DFT results

r2SCAN gives CsO [Immm] a lattice constant a of 4.338 Å, a lattice constant b of 6.451 Å and a lattice constant c of 7.556 Å. Experimentally, it has a = 4.322, b = 6.43, c = 7.517 Å (diffraction, on the paper's own axes).
r2SCAN predicts that D024 ThPd₃ has a lattice constant a of 5.877 Å, a lattice constant c of 9.901 Å, a density of 12.36 g/cm³, a mean distance to the nearest neighbour of 2.888 Å and a mean distance from Th to its 12 nearest neighbours of 2.981 Å. When it is measured, a = 5.856, c = 9.826 Å (D0_24 (TiNi3 type), annealed powder, X-ray powder diffraction).
PBE+D3(BJ) predicts that MoReS₄ [C2/m] has a lattice constant a of 24.67 Å, a lattice constant b of 3.110 Å, a lattice constant c of 5.443 Å, a density of 6.689 g/cm³, a mean distance to the nearest neighbour of 2.385 Å and a β of the conventional cell of 102.6 °.
r2SCAN predicts that O substituting for N in Hf3ZnN [Cmcm] (1 in 6) has a lattice constant a of 3.321 Å, a lattice constant b of 11.19 Å, a lattice constant c of 8.764 Å, a mean distance from the doped site to its 6 nearest neighbours of 2.272 Å and a change in volume per atom of -0.137 %.